RbPbBr3 in Pnma / DD-r2SCANH with spin-orbit coupling / calculated band gap 2.7 eV
InSnF₃ in R3̄ / hybrid DFT (HSE06) / calculated band gap 3.3 eV
ordered BaSe₀.₅S₀.₅ in R3̄m / DFT (r2SCAN) / calculated band gap 2.4 eV
Zn₂B₃O₆ in I4̄3m / DFT (LDA) / calculated band gap 3.9 eV
Hf2Se in C2/m / r2SCAN+rVV10 / calculated band gap 0.0 eV
Ti₆Sn₂C₅ in R3̄m / DFT (r2SCAN) / calculated band gap 0.0 eV
LiGaSi₂N₄ in I4̄ / DFT (r2SCAN) / calculated band gap 3.8 eV
HgCdGeS4 in I-4 / hybrid DFT (HSE06) / calculated band gap 2.3 eV
La3Ir2Cu2Zn4 in Immm / DFT (r2SCAN) / calculated band gap 0.0 eV
Sm₂NiSb₄ in P4̄m2 / DFT (r2SCAN) (remark: 4f levels left out) / calculated band gap 0.0 eV
TlPb₂Cl₂F₅ in C2/m / DD-r2SCANH with spin-orbit coupling / calculated band gap 3.5 eV
alpha-silver gallium oxide / DD-r2SCANH with spin-orbit coupling / calculated band gap 2.5 eV; vs expt.: band gap 2.5 eV (3-layer polytype, powder, diffuse reflectance)